formula	space group	case	experiment	functional	remark	CBM depth below vacuum [eV]
monoclinic TiSnPtSe6	Cm	ultrathin sheet, 2L	-	DFT-r2SCAN	-	5.0
In3GaTeSe3	Cm	sheet, 1 layer	-	PBE+D3	doubtful	4.4
AlN	-	ultrathin sheet	-	HSE06@PBE	-	2.1
NiPS3	-	sheet	-	DFT-r2SCAN	not the ground state	4.9
Ge	-	(311) surface, 7.0 Å film with H-terminated surfaces	-	DFT-PBE	-	3.5
Ga5PAs2Sb2	R3m	(11-20) surface, 4.1 Å film	-	DFT-PBEsol	-	3.8
3R-WS2	R3m	sheet, 3 layers	-	DFT (LDA)	doubtful	4.2
HfZrTiSe6	-	ultrathin sheet	-	DFT-PBEsol	-	5.3
trigonal Al3As2Sb	P3m1	(11-20) surface, 4.2 Å thick film	-	HSE06@PBE	-	3.4
In2Ga3Sb5	Imm2	(100) surface, 8.9 Å film	-	DFT-r2SCAN	-	3.9
orthorhombic ordered W0.5Mo0.5O3	Pmn2_1	ultrathin sheet, 1 monolayer	-	r2SCAN+rVV10	doubtful	7.6
rhombohedral ZnSiP2	R3m	(11-20) surface, 7.6 Å thick film	-	DFT-PBEsol	-	4.8
tetragonal Cd2ZnS2Se	I-4m2	(100) surface, 6.1 Å thick film	-	PBE+D3	-	4.0
ZrS2	Pca21	(100) surface, 12.8 Å film	-	DFT (LDA)	-	3.4
Na3Bi	Fm-3m	(110) surface, 10.7 Å film	-	DFT-r2SCAN	-	3.1
beta-NbNO	-	(001) surface, 7.7 Å thick film	-	DFT (LDA)	-	5.2
beta-Ga2O3	C2/m	(100) surface, 11.9 Å thick film	electron affinity 4 eV (single crystal, (100) face, photoemission spectroscopy)	optB86b-vdW	-	4.9
rhombohedral GePbCSn	R3m	(11-20) surface, 4.1 Å thick film	-	DFT-PBEsol	-	4.0
tetragonal MgPb3O4	I4mm	ultrathin sheet, 2L	-	DFT (LDA)	doubtful	2.3
CrCl3	-	sheet	-	DFT-PBE	-	4.6
rhombohedral Al2S3	R-3c	(10-10) surface, 7.0 Å thick film	-	DFT-PBEsol	-	4.1
MoTe2	-	ultrathin sheet	-	SCAN	-	3.7
orthorhombic ordered Si0.5Sn0.5	Imm2	(010) surface, 8.4 Å film with H-terminated surfaces	-	DFT (LDA)	-	4.1
CdHgTe2	P3m1	(11-20) surface, 9.2 Å film	-	DFT-r2SCAN	-	3.9